compound	symmetry	system	experimental value	theory	remark	result
naquite (iron monosilicide)	-	-0.8% [111] uniaxial strain	unstrained FeSi (cubic, P213): highest zone-centre phonon = 466 cm⁻¹ (single crystal, 20 K, infrared reflectivity with Kramers-Kronig analysis)	r2SCAN	without LO-TO splitting	top optical phonon 497 cm-1
CoAg	R-3m, #166	-	-	PBE	-	volume 14.6 Å³/atom
Ba<sub>2</sub>LaNbO<sub>6</sub>	C2/m, #12	-1.5% (010) biaxial strain	unstrained Ba2LaNbO6 (C2/m): volume = 15.61 Å³/atom (300 K, diffraction)	r2SCAN	-	volume 15.9 Å³/atom
lanthanum yttrium oxide (LaYO<sub>3</sub>)	P3m1, #156	-	-	PBE0@PBE	-	calculated smallest direct gap 6.789 eV
Zr<sub>3</sub>Co<sub>3</sub>Ge<sub>2</sub>Si	P-6, #174	-	-	MACE-MPA-0 (machine-learned potential)	-	energy of formation -0.70 eV/atom
GeSi5N8	I-4	+4.5% biaxial strain in the (100) plane, other dimensions held	-	PBEsol	-	lowest optical phonon at the zone centre (negative if imaginary) 217.1 cm⁻¹; mean electronic relative permittivity 5.194; long-wavelength refractive index (mean over directions) 2.279
Ga<sub>5</sub>AlP<sub>2</sub>As<sub>4</sub>	R3, #146	-	-	PBEsol+D3	doubtful: it includes the strain energy of another functional's geometry	energy of formation -0.36 eV/atom
B2NP	Pmm2	-	-	PBE+D3(BJ)	-	lattice constant a 2.825 Å; lattice constant b 6.739 Å; lattice constant c 5.032 Å; density 2.309 g/cm³; mean distance to the nearest neighbour 1.557 Å